First-principles data

Q: What does GGA-PBEsol give for Ba2Fe2OSe2Cl2 (space group I4/mmm)?
A: The volume is 21.2 Å³/atom.

Q: What does rev-vdW-DF2 give for monoclinic Ga8 Se3 Te5 (space group #6) (Pm order with 36% unlike pairs)?
A: The volume is 28.7 Å³/atom.

Task: estimate the PET-OMat-S+D3(BJ) (machine-learned potential) result for pyrochlore lanthanum stannate (+0.75% shear strain between [001] and [110]).
Answer: energy relative to the unstrained cell 0.201 meV/atom and shear stress 0.618 GPa

Task: estimate the SCAN0 result for Ag2ZnSiS4 (space group Pc) (+3% uniaxial strain along [010]).
Answer: theoretical smallest direct gap 3.946 eV
As measured, unstrained Ag2ZnSiS4 (Pc) has an optical gap of 3.28 eV (at an unstated temperature, by diffuse reflectance spectroscopy).